Simulation summary

LiFeHf2O6 (R3) | vdW-DF-cx+U (remark: doubtful) | mean electron effective mass: 5.04 m_e
8H-silicon carbide, at 2 GPa | r2SCAN | lowest optical phonon at the zone centre (negative if imaginary): 115.1 cm⁻¹ | mean electronic relative permittivity: 6.571 | long-wavelength refractive index (mean over directions): 2.563 | birefringence (extraordinary less ordinary index): 0.031; vs experiment: SiC (8-layer polytype, P63mc): size of the birefringence 0.0377 (doped, at 584 nm, interference fringes in a prism); SiC (phase not stated) at ambient pressure: electronic permittivity 6.7 (approximate), refractive index 2.7
ReRh2 (Cmcm), +1% biaxial strain in the (010) plane | r2SCAN | longest distance from Re to its first shell of neighbours: 2.730 Å | strain normal to the (010) plane: -0.664 %
TaTi3Au2 (Amm2) | HSE06 | elastic Debye temperature: 265.8 K
Ba2SrIn (P4mm) | PBEsol | phonon-limited resistivity at 300 K: 84.0 μΩ cm
AlIn3SnO8 (Cm) | HSE06 | theoretical band gap: 3.16 eV
CaHgO2 (R-3m) | r2SCAN | volume: 17.5 Å³/atom
In5B2Sb7 (I-4m2) | PET-OMat-S (machine-learned potential) | volume: 30.6 Å³/atom